Computed values

r²SCAN gives the (110) facet of Hf2NbGa in P4/mmm (7.3 Å thin film) a work function φ of 4.43 eV. rev-vdW-DF2 gives a neutral native Pd interstitial in RhPd3Ge4 in Pm (32-atom supercell) a DOS within ~0.4 eV of EF of 0.279 states/eV per atom. B1WC predicts that LiLa2AgO2Se2 in P-4m2 has a calculated band gap Eg of 2.92 eV. r²SCAN gives the (11-20) facet of IrCo2 in P-6m2 (5.2 Å thin film) (remark: not the ground state) a surface energy σ of 2.62 J/m^2. r²SCAN predicts that a Cr atom occupying a Mo lattice site (site 4 of 5) in TiNbMo5 in Fmm2 (Cr doping level: 5%) has a cell length a of 3.158 Å, a unit cell dimension b of 4.502 Å, a length of lattice vector c of 31.35 Å, a doped-site bond distance d_avg, averaged over the 8 nearest neighbours of 2.704 Å and a lattice volume change on a per-atom basis of -0.866 %. PBEsol+SOC predicts that a N atom occupying an O lattice site (site 2 of 6) in TaNbO5 in C2 (N doping level: 10%) has a calculated largest eigenvalue gap in the neighborhood of the Fermi level of 1.785 eV and a calculated highest occupied to lowest unoccupied eigenvalue gap of 0.000 eV. r²SCAN predicts that MgY2 in Cmcm has a DOS within ~0.2 eV of EF of 1.064 states/eV per atom. DFT-LDA gives Ca5CoO6 in C2/m a calculated highest occupied to lowest unoccupied eigenvalue gap of 0.000 eV. r²SCAN gives a Cd atom occupying a Ga lattice site (next to 1 As and 3 P) in Ga3P2As in P63mc (substitution level 1/24) (remark: doubtful: the moment doesn't fit the electron count, so bands are partly filled on this k-mesh) a total spin magnetic moment of the cell of 0.552 μB and a maximum local spin moment of 0.060 μB. r²SCAN gives an Au atom occupying a Ru lattice site in Sc4RuZnGa2 in R-3m (substitution level 1/4) a ΔE_sub of -0.35 eV. MEAM (force field) predicts that the (100) surface of Co3Pd in I4/mmm (7.2 Å film) has a surface energy σ of 2.24 J/m^2. MS1 gives the (100) facet of Ni2CuIn in I4/mmm (3.8 Å thin film) a work function φ of 4.46 eV. HSE gives CdBiS2Cl in C2/m a formation energy per atom of -0.72 eV/atom. MACE-MPA-0 (machine-learned potential) gives SrBiO3 in R-3 a volume of 16.2 Å3/atom. When SrBiO3 (P21/c) is measured, the volume is 15.38 Å³/atom (diffraction). HSE predicts that Nb2SnO6 in C2/c has a mass per unit volume of 5.696 g/cm^3, a ⟨dNN⟩ of 1.898 Å, a cell length a of 17.14 Å, a unit cell dimension b of 4.873 Å, a length of lattice vector c of 5.592 Å and a ∠(a, c) of the conventional cell of 91.68 °. In experiments on Nb2SnO6 (C2/c), a = 17.12 Å (film, 20 nm, X-ray diffraction, on the paper's own axes). HSE gives Zn2Au10Ga9Sb9 in Cm (middle one of the dopant pairs) a DOS within ~0.4 eV of EF of 0.310 states/eV per atom. GGA-PBEsol gives the (110) facet of Sc5Au4In in P4/mmm (9.5 Å thin film) a work function φ of 3.80 eV. r²SCAN predicts that Pd substituting for In in antiperovskite Sc3InN in Pm-3m (14.3% Pd) has a DOS within ~0.4 eV of EF of 0.416 states/eV per atom. r2SCAN+rVV10 gives the (001) facet of CoS2Cl2 in C2/m (7.0 Å thin film) (remark: doubtful: a missing or small moment may come from starting with too little spin, or none) a work function φ of 6.07 eV. DFT-LDA predicts that the (110) surface of Ge3Se4 in C2/m (3.6 Å film) has a work function φ of 4.72 eV. GGA-PBEsol gives Mg2FeGa3 in P63/mmc a volume of 15.8 Å3/atom. PBEsol+DMFT predicts that a (110) film of Fe4Ge (about 9 Å thick, with Os for the outermost Fe) has a largest lasting magnetic moment of any d shell in the paramagnetic regime of 1.519 μB and a largest instantaneous d-shell magnetic moment of 2.207 μB. GGA-PBEsol gives the (10-10) facet of Eu2PBr in R-3m (3.6 Å thin film) a spin polarisation in the vicinity of the Fermi level of 94.76 % and a maximum local spin moment of 6.889 μB. r²SCAN predicts that a Cd atom occupying a Hg lattice site in Rb2NaHgF6 in Fm-3m (substitution level 1/4) (remark: doubtful: the cells may differ in a second way, such as a distortion that only some of them made, so their differences needn't come from the stated change) has a DOS within ~0.4 eV of EF of 0.492 states/eV per atom. MEAM (force field) predicts that the (110) facet of Pd4Cu5 in I4/mmm (22.6 Å thin film) has a surface energy σ of 1.40 J/m^2. BEEF-vdW gives the (100) facet of Ta3Mo5 in I4mm (11.2 Å thin film) a DOS within ~0.2 eV of EF of 0.730 states/eV per atom. r2SCAN+D3(BJ) predicts that W2MoSe2S2Te2 in Cm has a volume of 21.3 Å3/atom. r²SCAN predicts that an O atom occupying a N lattice site (site 2 of 6) in Zr4TiNbN6 in P3m1 (substitution level 1/24) (remark: doubtful: the cells may differ in a second way, such as a distortion that only some of them made, so their differences needn't come from the stated change) has a ΔE_sub of -1.53 eV. GGA-PBEsol gives the (11-20) facet of Co2Pd2Ni in R3m (7.8 Å thin film) a surface energy σ of 2.10 J/m^2. PBEsol+DMFT gives Mo2CrS2Se4 in P3m1 (remark: not the ground state; doubtful: the cells may differ in a second way, such as a distortion that only some of them made, so their differences needn't come from the stated change) a largest lasting magnetic moment of any d shell in the paramagnetic regime of 0.488 μB and a largest instantaneous d-shell magnetic moment of 2.069 μB. GGA-PBEsol gives Br substituting for S in tolovkite (IrSbS) in P213 (1 in 8) (remark: doubtful: the moment doesn't fit the electron count, so bands are partly filled on this k-mesh) a total spin magnetic moment of the cell of 0.606 μB and a maximum local spin moment of 0.051 μB. r²SCAN gives the (110) facet of VW3 in Fm-3m (4.4 Å thin film) a ⟨dNN⟩ of 2.562 Å, a film thickness measured between the outermost atomic centers of 2.076 Å and a shortest nearest-neighbor distance of 2.552 Å.